Simulation summary

r²SCAN run on Sr2ZnO2I2, N_O center in a sheet, 1-in-8 replacement finished: lattice constant a = 4.126 Å, thickness excluding van der Waals radii = 6.671 Å, mean distance between the dopant and its 2 nearest neighbours = 2.023 Å, per-atom area change ΔA/A0 = 0.016 %
r²SCAN run on monoclinic Sr2CoWO6, Mo_W center, 1-in-4 replacement finished: lattice constant a = 5.608 Å, lattice parameter b = 5.576 Å, cell parameter along the c axis = 9.690 Å, mean distance between the dopant and its 6 nearest neighbours = 1.922 Å, relative change in mean atomic volume = -0.315 %
r²SCAN run on intermetallic Fe8Ir [I4/mmm] finished: lattice constant a = 8.694 Å, cell parameter along the c axis = 2.895 Å, mass per unit volume = 9.698 g cm⁻³, nearest-neighbor distance averaged over all atoms = 2.473 Å, shortest interatomic distance = 2.442 Å
r2SCAN+D3(BJ) run on tungstenite (WS2) [P63/mmc], Mn_W center, 1-in-8 replacement finished: lattice constant a = 3.167 Å, cell parameter along the c axis = 12.34 Å, mean distance between the dopant and its 6 nearest neighbours = 2.321 Å, relative change in mean atomic volume = -0.603 %
PBEsol run on RuRhCo [P3m1] finished: lattice constant a = 2.625 Å, cell parameter along the c axis = 6.311 Å
r²SCAN run on intermetallic TiTaCo4Pt2 [Pmm2] (remark: doubtful) finished: lattice constant a = 3.742 Å, lattice parameter b = 3.817 Å, cell parameter along the c axis = 7.296 Å
PBEsol run on intermetallic FeIr3 [P4/mmm], Pb_Ir center (site 2 of 2), 1-in-24 replacement finished: lattice constant a = 3.797 Å, cell parameter along the c axis = 3.782 Å, mean distance between the dopant and its 12 nearest neighbours = 2.765 Å, relative change in mean atomic volume = 1.997 %
r2SCAN+rVV10 run on rhombohedral Bi2Se3 [R-3m] finished: lattice constant a = 4.144 Å, cell parameter along the c axis = 29.29 Å; vs expt.: a = 4.14, c = 28.701 Å (rhombohedral, 300 K, hexagonal setting, powder XRD)